DFT results

According to GGA-PBEsol, Pb1 Sn4 (space group No. 87) (remark: without LO-TO splitting) has a highest Γ-point phonon frequency of 82 1/cm.
At the r²SCAN level, Ru5 Ti1 (space group No. 65) (remark: without LO-TO splitting) shows a highest Γ-point phonon frequency of 249 1/cm.
According to GGA-PBEsol, Cu2 La1 Ni1 (space group No. 166) (remark: without LO-TO splitting) has a highest Γ-point phonon frequency of 251 1/cm.
According to GGA-PBEsol, C1 Ge2 La1 Mo2 (space group No. 123) (remark: without LO-TO splitting) has a highest Γ-point phonon frequency of 527 1/cm.
At the r²SCAN level, Mo2CrMn3 (space group R-3m) (-0.5% biaxial strain in the (0001) plane) (remark: without LO-TO splitting) shows a highest Γ-point phonon frequency of 335 1/cm.
According to r²SCAN, Co1 Ru1 Ta1 (space group No. 194) (+3% [0001] uniaxial strain, lateral dimensions fixed) (remark: without LO-TO splitting) has a highest Γ-point phonon frequency of 251 1/cm.
At the HSE level, Mg1 S2 (space group No. 58) (remark: without LO-TO splitting) shows a highest Γ-point phonon frequency of 527 1/cm.
At the GGA-PBEsol level, Al2 N3 Sc1 (space group No. 119) ([100] axis strained uniaxially by -0.75%) (remark: without LO-TO splitting) shows a highest Γ-point phonon frequency of 749 1/cm.
At the r²SCAN level, Fe4Al3 (space group I4/mmm) (remark: without LO-TO splitting) shows a highest Γ-point phonon frequency of 372 1/cm.
At the DFT-LDA level, B2 CoFe (space group No. 221) (remark: without LO-TO splitting) shows a highest Γ-point phonon frequency of 236 1/cm.
According to GGA-PBEsol, Li1 O1 (space group No. 136) ([100] axis strained uniaxially by +0.8%) (remark: without LO-TO splitting) has a highest Γ-point phonon frequency of 880 1/cm. In the lab, unstrained Li1 O1 (P63/mmc) shows a highest zone-centre phonon of 790 cm⁻¹ (powder, Raman).
According to GGA-PBEsol, B3 MgO (remark: without LO-TO splitting) has a highest Γ-point phonon frequency of 495 1/cm. In the lab, MgO (rocksalt, Fm-3m) shows a highest zone-centre phonon of 396 cm⁻¹ (single crystal, 300 K, infrared spectroscopic ellipsometry).
According to r²SCAN, Au1 In1 O4 Ra2 (space group No. 123) (remark: without LO-TO splitting) has a highest Γ-point phonon frequency of 636 1/cm.
At the r²SCAN level, Be2 S4 Se1 Zn3 (space group No. 119) (shear strain of +2.4% between the [100] and [001] directions) (remark: without LO-TO splitting) shows a highest Γ-point phonon frequency of 594 1/cm.
At the SevenNet-0 (machine-learned potential) level, Cu1 Nb4 Sn1 (space group No. 97) (remark: without LO-TO splitting) shows a highest Γ-point phonon frequency of 242 1/cm.
At the SevenNet-l3i5 (machine-learned potential) level, S1 Ti2 Y1 (space group No. 160) (remark: without LO-TO splitting) shows a highest Γ-point phonon frequency of 410 1/cm.
According to GGA-PBEsol, ordered Mg₀.₅Zn₀.₅Se (space group No. 166) (-2% equibiaxial strain in (0001)) (remark: without LO-TO splitting) has a highest Γ-point phonon frequency of 279 1/cm.
According to GGA-PBEsol, Al2 B1 Ga2 P5 (space group No. 160) (+1% equibiaxial strain in (101̄0)) (remark: without LO-TO splitting) has a highest Γ-point phonon frequency of 692 1/cm.
At the CHGNet 0.3.0 (machine-learned potential) level, Li1 P1 Sr1 (space group No. 187) (-1.2% equibiaxial strain in (112̄0)) (remark: without LO-TO splitting) shows a highest Γ-point phonon frequency of 376 1/cm.
According to r²SCAN, BeO (space group P63/m) (remark: without LO-TO splitting) has a highest Γ-point phonon frequency of 1067 1/cm. When BeO (bromellite, P63mc) is measured, the highest zone-centre phonon is 1097 cm⁻¹ (Raman).
According to PET-OMAD-S (machine-learned potential), Ag3 O4 P1 (space group No. 164) (remark: without LO-TO splitting) has a highest Γ-point phonon frequency of 967 1/cm.
At the GGA-PBEsol level, ordered Mg₂In₀.₅Ga₀.₅PN₄ (space group No. 6) (remark: without LO-TO splitting) shows a highest Γ-point phonon frequency of 920 1/cm.
According to GGA-PBEsol, ordered CdS₀.₂₅Te₀.₇₅ (space group No. 156) (remark: without LO-TO splitting) has a highest Γ-point phonon frequency of 266 1/cm.
At the r²SCAN+D3(BJ) level, Hf3 Se4 Te2 (space group No. 12) (-3% equibiaxial strain in (100)) (remark: without LO-TO splitting) shows a highest Γ-point phonon frequency of 220 1/cm.
According to r²SCAN, Li3 S4 Sb1 (space group No. 215) (+0.5% equibiaxial strain in (001)) (remark: without LO-TO splitting) has a highest Γ-point phonon frequency of 394 1/cm.
At the HSE level, Ac1 Ag2 B1 S4 (space group No. 23) ([100] axis strained uniaxially by -2.4%) (remark: without LO-TO splitting) shows a highest Γ-point phonon frequency of 657 1/cm.
At the r²SCAN level, Sc2SnSiO7 (space group Cm) (on the lattice of Sc2SnGeO7) (remark: without LO-TO splitting) shows a highest Γ-point phonon frequency of 1037 1/cm.
At the r²SCAN level, Cr1 Ir3 (space group No. 221) (+3% [111] uniaxial strain, lateral dimensions fixed) (remark: without LO-TO splitting) shows a highest Γ-point phonon frequency of 196 1/cm.
According to r²SCAN, In1 O8 Sb1 V2 (space group No. 3) (at the lattice parameters of BiSbV₂O₈) (remark: without LO-TO splitting) has a highest Γ-point phonon frequency of 909 1/cm.
According to r²SCAN, Al1 B1 Ga2 P4 (space group No. 38) ([010] axis strained uniaxially by -4.5%) (remark: without LO-TO splitting) has a highest Γ-point phonon frequency of 655 1/cm.
At the GGA-PBEsol level, P1 Rb3 (space group No. 194) (remark: without LO-TO splitting) shows a highest Γ-point phonon frequency of 157 1/cm.
According to r²SCAN, BaSiP2O8 (space group C2/m) (-2% uniaxial strain along [010]) (remark: without LO-TO splitting) has a highest Γ-point phonon frequency of 1224 1/cm.